When trigonal Pt2Ga2Sn in No. 164 is calculated with hybrid DFT (HSE06), the K_0 is 128 GPa.
In the lab, MoP2 (Cmc21) shows a bulk modulus of 238 GPa (equation-of-state fit to compression data). When MoP2 in C2/m is calculated with DFT (r2SCAN), the K_0 is 186 GPa.